| compound | space group | system | experimental value | method | remark | computed Eg [eV] |
|---|---|---|---|---|---|---|
| TlSbF8 | Amm2 | - | - | DSH | - | 5.46 |
| Cl₆KNaSr₂ | #146 | - | - | HSEsol | - | 6.53 |
| niobium disulfide (NbS₂) | #12 | - | NbS2 (phase not stated): band gap = 0 eV (a metal, no gap) | rev-vdW-DF2 | - | 0.00 |
| C₁₀H₅Cl₂NO₂ | #2 | at 2 GPa | - | rVV10 | - | 2.56 |
| Cl₅Rb₂SeV | #107 | - | - | r2SCANh | - | 1.71 |
| In₃Pt₂ | #164 | -3% axial strain in the [0001] direction | - | DFT-HSE06 | - | 0.00 |
| AuLi₃Zn | #15 | - | - | DFT-HSE06 | - | 0.00 |
| Cs₂GeMg | #63 | at the lattice parameters of Cs₂MgPb | - | PBEsol+D3(BJ) | - | 0.00 |
| AlAs₃Ga₅N₃ | #156 | -1.2% isotropic strain within the (0001) plane | - | DFT-HSE06 | - | 0.00 |
| Mg2ZnBN3 | P63/mmc | - | - | B1WC | - | 2.06 |
| BrCl₅Cs₂Ni | #107 | +2.4% biaxial strain parallel to (001), zero out-of-plane strain | - | DFT-r2SCAN | - | 0.72 |
| Nb2Ru3Sn2 | R3m | - | - | PBEsol0 | - | 1.49 |
| Cd₃Mg₂S₄Se | #119 | - | - | DFT-PBEsol | - | 1.60 |
| Yb2CN2O2 | P-3m1 | - | - | DFT-HSE06 | 4f levels left out | 5.32 |
| ordered Si₀.₅Ge₀.₄Sn₀.₁ | #44 | - | - | SCAN | - | 0.23 |
| SrAs2Se3S | P1 | P1 order with 54% unlike pairs | - | DFT-PBEsol | - | 0.81 |
| Cu₂In₂NiRhZr₂ | #115 | - | - | HISS | - | 0.00 |
| parawollastonite-type cadmium metasilicate | - | [010] axis strained by +2%, remaining dimensions unchanged | unstrained CdSiO3 (P21/c): band gap = 5.1 eV (powder, 10 K, synchrotron UV-VUV luminescence excitation edge) | HSEsol | - | 4.22 |
| Al₅Ga₂Sb₇ | #160 | - | - | DFT-HSE06 | - | 1.29 |
| cobalt pyrophosphate (Co₂P₂O₇) | #14 | - | - | optB88-vdW | - | 0.28 |
| Na3Ba3P2Bi | P-62m | at 3 GPa | - | TPSSh | - | 1.27 |
| Cs2NaAgF6 | Fm-3m | - | - | optB88-vdW | - | 0.00 |
| Hf₃Si₂Te₂Zr | #156 | - | - | DFT (LDA) | - | 0.00 |
| BaNi₂Ru₃ | #191 | - | - | DFT-HSE06 | - | 0.00 |
| AsBiP₄Y₆ | #12 | +1.6% axial strain in the [001] direction | - | DFT-HSE06 | - | 0.00 |
| Br₄I₂Sn₃ | #164 | - | - | DFT-HSE06 | - | 2.62 |
| Ga₂SeTe₃Zn | #5 | - | - | DFT-HSE06 | - | 1.86 |
| Br₂GeI₂Rb₂ | #139 | - | - | DFT-HSE06 | - | 1.75 |
| Mo₂S₆W | - | two-dimensional (2D) nanosheet | - | TASK | - | 1.84 |
| HfS₄Se₂Ti₂ | #164 | - | - | rev-vdW-DF2 | - | 0.00 |
| In5Ga2As2Sb5 | R3m | - | - | MS1 | - | 0.00 |
| Cd₃PbSe₄ | #221 | at the lattice parameters of Cd₃PbS₄ | - | DFT-HSE06 | - | 0.00 |